According to DFT-PBEsol, the neutral Li interstitial (Li_i) in Ge2Si3 [Cm] (30-atom cell) has a maximum host-atom displacement of 0.108 Å. At the TPSS level, the neutral Li interstitial (Li_i) in Ga5Al2Sb7 [Imm2] (28-atom cell, from the pure elements) (remark: doubtful: it includes the strain energy of another functional's geometry) shows an E_form of 0.09 eV. According to vdW-DF-cx, Mg2Cd2HgTe2Se3 [P1] has a direction-averaged hole mass m_h (harmonic mean) of 0.260 m_e. According to DFT-PBE, the (001) face of HfTiO4 (hafnium titanate) [P-421m] (18.5 Å film) (remark: doubtful: it includes the strain energy of another functional's geometry) has a γ_surf of 1.82 J/m². According to WC, a (001) film of Ag (about 8 Å thick, with Co for the outermost Ag) has a density of states within about 0.2 eV of the Fermi energy of 1.679 states/eV per atom, a spin polarisation near the Fermi level of -83.18 % and a largest local magnetic moment (spin contribution) of 1.959 Bohr magnetons. According to DFT-PBEsol, the GeSiCSn (11-20) surface [R3m] (7.5 Å film) (remark: doubtful: it includes the strain energy of another functional's geometry) has a γ_surf of 1.24 J/m². According to DFT (LDA), the Ga2AlP3 (11-20) surface [P3m1] (3.8 Å film) has an electron affinity of 4.04 eV. According to WC, the PbSnTe2 (11-20) surface [R-3m] (6.8 Å film) (remark: doubtful: it includes the strain energy of another functional's geometry) has a γ_surf of 0.56 J/m². At the DFT-PBEsol level, MgCd2ZnS4 [I-4] shows an atomic volume of 22.7 Å^3/atom. According to PET-OMAD-S (machine-learned potential), neutral Zr on the Hf site (ZrHf) in HfZr2AlC4 [Pmmm] (32-atom cell, from the pure elements) has an E_form of 0.17 eV. At the PBE+D3(BJ) level, the InAlBi2 (010) surface [Amm2] (12.1 Å film) shows a WF of 3.99 eV. At the DFT (r2SCAN) level, the TiMo (010) surface [Cmmm] (9.3 Å film) shows a mean nearest-neighbour distance of 2.667 Å, a film thickness t from the outermost nuclear positions of 6.971 Å and a shortest interatomic distance of 2.665 Å. According to hybrid DFT (HSE06), Mo4S2Se3Te3 [P3m1] has a computed electronic gap between occupied and empty levels of 0.054 eV. At the DFT (LDA) level, a neutral Te vacancy defect (VTe) (site 5 of 6) in a sheet of Bi2InSbTe6 (20-atom cell) (remark: doubtful) shows an ionization potential (IP) of 4.90 eV. According to PBE+D3(BJ), a nanosheet of Hf3ZrSe7Te [Cm] (1 layer) has a WF of 5.02 eV. According to DFT (LDA), the HfZrN2 (110) surface [P4/mmm] (9.1 Å film) has a density of states within about 0.2 eV of the Fermi energy of 0.422 states/eV per atom. According to MACE-MPA-0 (machine-learned potential), the (110) face of zircon (ZrSiO4) (9.3 Å film) has a γ_surf of 1.11 J/m². According to DFT (LDA), substitutional Zn on the Al site (ZnAl) in CaLaAlO4 [I4mm] (1 in 5) (remark: doubtful: it includes the strain energy of another functional's geometry) has an energy of substitution of 6.58 eV. According to DFT-PBE, a neutral As vacancy defect (VAs) (next to 3 Ga and 1 In) in InGaAsSb [Pm] (32-atom cell) has a mean radial shift ⟨Δr⟩ of the defect's first neighbours (negative if inward) of -0.111 Å and a maximum host-atom displacement of 1.309 Å. According to PBE0@PBE, the (110) face of herzenbergite (tin(II) sulfide) (3.8 Å film) has a computed direct gap E_g,dir of 2.341 eV. When bulk SnS (alpha-SnS, orthorhombic Pnma) is measured, the smallest direct gap is 1.3 eV (single crystal, 300 K, spectroscopic ellipsometry). At the DFT-PBE level, neutral Mo on the W site (MoW) in NbWMoSi6 [I4mm] (36-atom cell) shows a density of states within about 0.4 eV of the Fermi energy of 0.228 states/eV per atom. At the DFT-PBEsol level, the Ni2GaAl2 (11-20) surface [P3m1] (4.0 Å film) shows a mean nearest-neighbour distance of 2.403 Å, a film thickness t from the outermost nuclear positions of 2.183 Å and a shortest interatomic distance of 2.387 Å. According to BLYP, the B2 AlRu (110) surface [Pm-3m] (8.4 Å film) has a density of states within about 0.2 eV of the Fermi energy of 0.854 states/eV per atom. According to DFT-PBEsol, the (100) surface of TiAsTe [Immm] (3.5 Å film) (remark: doubtful) has a density of states within about 0.2 eV of the Fermi energy of 0.324 states/eV per atom. According to DFT-PBE, the HfCoNiSi2 (100) surface [I-4m2] (7.4 Å film) has a computed E_g of 0.00 eV. At the DFT (r2SCAN) level, Cd3STe2 [Cm] shows a heat of formation of -0.61 eV/atom. According to DFT-PBE, the fluorite-type lanthanum dihydride (110) surface [Fm-3m] (5.9 Å film) has a density of states within about 0.2 eV of the Fermi energy of 0.386 states/eV per atom. According to DFT-PBEsol, substitutional vanadium on the Ge site in GeSi2O6 [C2] (1 in 4) has a total magnetic moment per cell of 1 Bohr magnetons and a largest local magnetic moment (spin contribution) of 0.901 Bohr magnetons. At the DFT (LDA) level, the (010) face of NiSb2 (nickel diantimonide) [Pnnm] (6.4 Å film) shows a WF of 4.57 eV. According to PBE+D3(BJ), substitutional Ga on the W site (GaW) (next to 3 S and 3 Te) in WMoS3Te [P3m1] (1 in 6) has a computed electronic gap between occupied and empty levels of 0.000 eV. According to MEAM (force field), Cr3Fe2 [C2/m] has an arithmetic mean of the Voigt and Reuss shear moduli of 90.22 GPa, a Young's modulus E in the Hill approximation of 233.3 GPa, a Poisson's ratio from the Hill-averaged bulk and shear moduli of 0.293, a longitudinal wave speed c_L in a polycrystal of 6.415 km/s, a polycrystalline transverse sound velocity of 3.471 km/s and a Debye temperature from elastic constants of 505.5 K. According to WC, AlRe3 [Fm-3m] has a density of states within about 0.4 eV of the Fermi energy of 0.696 states/eV per atom.